DFT results

NbWSe4 [P-6m2, hexagonal], neutral W vacancy (V_{W}), 24-atom cell | rev-vdW-DF2 (remark: doubtful) | DOS near EF (about ±0.4 eV) 0.755 states/eV per atom
WPt2 [Immm, orthorhombic], neutral antisite Pt on the W sublattice (Pt_{W}), 27-atom cell | PBE | DOS near EF (about ±0.4 eV) 0.614 states/eV per atom
ScRu [R-3m, rhombohedral] | r2SCAN | DOS near EF (about ±0.4 eV) 0.830 states/eV per atom
WNbGeSi3 [Pm, monoclinic] | optB88-vdW | DOS near EF (about ±0.4 eV) 0.275 states/eV per atom
LaZr3Si4 [Pm, monoclinic], under -0.75% of biaxial strain in the (001) plane (on the ordered crystal's own axes) | WC | DOS near EF (about ±0.4 eV) 0.471 states/eV per atom
Mn3Ge [P63/mmc, hexagonal] | PBEsol | DOS near EF (about ±0.4 eV) 1.237 states/eV per atom | spin polarization near EF 39.03 % | highest spin magnetic moment among all atomic sites 1.441 Bohr magnetons; vs expt.: ordered moment 2.2 μB (for Mn, give or take 0.1, at 10 K, by polarised neutron diffraction, on a single crystal)
ordered Hf0.25Ti0.75N [Pm-3m, cubic], neutral Ti vacancy (V_{Ti}), 32-atom cell | r2SCAN | DOS near EF (about ±0.4 eV) 0.402 states/eV per atom
fluorite-type PtIn2, substitutional Au on the Pt site (Au_{Pt}), 1 in 8 | r2SCAN | DOS near EF (about ±0.4 eV) 0.390 states/eV per atom
Ni3Ag3Sn2 [P-4m2, tetragonal], substitutional Fe on the Ni site (Fe_{Ni}) (site 2 of 3), 16.7% Fe | PBEsol | DOS near EF (about ±0.4 eV) 0.598 states/eV per atom | spin polarization near EF -13.08 % | total magnetic moment per cell 2.393 Bohr magnetons | highest spin magnetic moment among all atomic sites 2.385 Bohr magnetons
Au2CuSn3 [P-31m], Ga substituting for Au (site 1 of 3), 25% Ga | WC | DOS near EF (about ±0.4 eV) 0.393 states/eV per atom
AgAu7 [Fm-3m] | r2SCAN+D3(BJ) | DOS near EF (about ±0.4 eV) 0.271 states/eV per atom
Ag5HgSn2 [Pm, monoclinic], substitutional As on the Sn site (As_{Sn}) (site 1 of 2), 1 in 8 | PBEsol | DOS near EF (about ±0.4 eV) 0.271 states/eV per atom